Computed values

DFT-r2SCAN predicts that TiPd9Al2 [P4/mmm] has a density of states at the Fermi level of 0.60 per eV per atom.
DFT-r2SCAN gives rhombohedral Sr3Pt7Al2 [#166] an unscreened plasma frequency of 3.30 eV, a root mean square (RMS) electron velocity on the Fermi surface of 4.55 ×10⁵ m/s, an interconnect figure of merit ρλ of 21.8 ×10⁻¹⁶ Ω m², a minimum plasma frequency of 2.90 eV, a maximum plasma frequency of 3.98 eV and a ρ × λ (best axis) of 15.9 ×10⁻¹⁶ Ω m².
r2SCAN+U shifted to the HSE06 gap gives triclinic MgCr2(PO4)2 [#2] a direct absorption edge (α = 1 μm⁻¹) of 3.98 eV, a calculated offset of the absorption onset above the band gap of 0.20 eV, a direct absorption edge (α = 10 μm⁻¹) of 6.80 eV, a direct optical absorption coefficient α at λ = 589 nm of 0.00 per μm and a theoretical maximum power conversion efficiency of a 0.5 μm thick solar cell from direct absorption of 0.1 %.
DFT-r2SCAN predicts that orthorhombic HfNiRhPt [#47] (remark: metallic, and in good metals electrons carry most of the heat) has a B/G ratio of 1.96, a longitudinal wave velocity of 5.01 km/s, a transverse speed of sound of 2.76 km/s, a Debye-averaged speed of sound of 3.08 km/s, a T_D of 374 K and a κ_min of 0.98 W m-1 K-1.
DFT-r2SCAN predicts that tetragonal Ti2Ni2Rh2GaAl [#115] has an absorption cross section per particle volume (C_abs/V) for a small sphere immersed in water, 400 to 700 nm of 10 μm²/μm³ and an absorption cross section per particle volume (C_abs/V) for a small sphere immersed in water, 700 to 1350 nm of 3.8 μm²/μm³.
DFT-r2SCAN gives cubic NbFeRhZn [#216] a largest sphere-integrated spin magnetic moment of 2.27 Bohr magnetons.
DFT-r2SCAN gives orthorhombic Ba2IrO3 [#71] a density of states at the Fermi level of 0.27 per eV per atom.
DFT-r2SCAN gives cubic SrPt4Sn [#216] an imaginary dielectric function ε_2 (interband only) at 0.5 eV of 91, an imaginary dielectric function ε_2 (interband only) at 0.75 eV of 27, an imaginary dielectric function ε_2 (interband only) at 1 eV of 35, an imaginary dielectric function ε_2 (interband only) at 1.25 eV of 43, an imaginary dielectric function ε_2 (interband only) at 1.5 eV of 33 and an imaginary dielectric function ε_2 (interband only) at 2 eV of 29.
r2SCAN+rVV10 gives C15H13ClN4O [P-1] a volume per atom of 9.9 A^3/atom.
DFT-r2SCAN gives orthorhombic TiIr2 [#65] an elastic tensor component C11 of 443 GPa, an elastic tensor component C12 of 207 GPa, an elastic tensor component C13 of 223 GPa, an elastic tensor component C22 of 440 GPa, an elastic tensor component C23 of 207 GPa and an elastic tensor component C33 of 431 GPa.
DFT-r2SCAN predicts that tetragonal HfTiSi2As2 [#99] has a shear modulus G of 93.4 GPa, a Young modulus of 227 GPa, a Poisson coefficient of 0.21, a theoretical density of 7.17 g/cm3, a bulk modulus B of 132 GPa and a Ranganathan–Ostoja-Starzewski anisotropy index of 0.25.
DFT-r2SCAN predicts that orthorhombic Ti3Ni2Cu [#65] has a zz component of the Ni electric-field-gradient tensor in its principal axis system of -1.96 ×10²¹ V/m², a η_Q(Ni) of 0.23, a magnitude of C_Q(Ni) of 7.66 MHz, a highest NQR transition frequency for Ni of 3.86 MHz, a zz component of the Cu electric-field-gradient tensor in its principal axis system of -1.39 ×10²¹ V/m² and a η_Q(Cu) of 0.07.
DFT-r2SCAN gives trigonal BaLuIO6 [#149] an I–O nearest-neighbor distance of 1.89 Å, a Lu–O nearest-neighbor distance of 2.21 Å and a Ba–O nearest-neighbor distance of 2.72 Å.
r2SCAN+rVV10 shifted to the HSE06 gap predicts that TlIn2PaCl8 [P2/m] has a long-wavelength refractive index of 2.00, an electronic part of the relative permittivity (ε_el) of 4.00, a refractive index n (λ = 589 nm) of 2.33, a double refraction at long wavelengths of 0.142, a birefringence at a wavelength of 589 nm of 0.574 and a direct absorption edge (α = 1 μm⁻¹) of 2.06 eV.
DFT-r2SCAN gives orthorhombic LiNH2SO3 [#29] a volume per atom of 10.6 A^3/atom. Experiment gives it a volume of 10.58 Å³/atom (diffraction).
DFT-r2SCAN predicts that full-Heusler Co2FeAl has an average Bader volume of Co of 14.6 Å^3, an average Bader volume of Fe of 10.9 Å^3 and an average Bader volume of Al of 5.3 Å^3.
DFT-r2SCAN gives hexagonal Cu13Zn3 [#187] a nearest-neighbour spacing d(Cu–Cu) of 2.53 Å and a Cu–Zn nearest-neighbor distance of 2.56 Å.
DFT-r2SCAN gives Ba2Au4In3Sn [P-4m2] a Fermi-level DOS including spin-orbit effects of 0.55 per eV per atom.
DFT-r2SCAN predicts that tetragonal Sc5Mg2RuIr2 [#127] has a λ at the reflectance dip of 420 nm and a reflectivity at the dip wavelength of 47 %.
r2SCAN+U shifted to the HSE06 gap gives ludwigite-type Ni2AlO2(BO3) a direct absorption edge (α = 1 μm⁻¹) of 5.16 eV, a calculated offset of the absorption onset above the band gap of 0.34 eV, a direct absorption edge (α = 10 μm⁻¹) of 5.60 eV, a direct optical absorption coefficient α at λ = 589 nm of 0.00 per μm and a theoretical maximum power conversion efficiency of a 0.5 μm thick solar cell from direct absorption of 0.0 %.
r2SCAN + spin-orbit coupling gives tetragonal Fr3Hg2F7 [#139] a valence-band spin splitting Δ_v of 0.00 meV, a spin-splitting coefficient α_VB of 0.00 eV Å, an energy separation of the spin-split conduction bands of 0.00 meV and a conduction band spin splitting parameter α_c of 0.00 eV Å.
DFT-r2SCAN gives ScPdZn2 [Fm-3m] an avg. Bader charge (Sc) of 1.51 e, an avg. Bader charge (Pd) of -1.07 e and an avg. Bader charge (Zn) of -0.22 e.
DFT-r2SCAN gives hexagonal PaCo6Si4 [#187] an average Bader volume of Pa of 18.2 Å^3, an average Bader volume of Co of 11.7 Å^3 and an average Bader volume of Si of 11.4 Å^3.
DFT-r2SCAN predicts that tetragonal LaGa2Al2 [#139] has an imaginary dielectric function ε_2 (interband only) at 0.5 eV of 43, an imaginary dielectric function ε_2 (interband only) at 0.75 eV of 34, an imaginary dielectric function ε_2 (interband only) at 1 eV of 29, an imaginary dielectric function ε_2 (interband only) at 1.25 eV of 41, an imaginary dielectric function ε_2 (interband only) at 1.5 eV of 34 and an imaginary dielectric function ε_2 (interband only) at 2 eV of 24.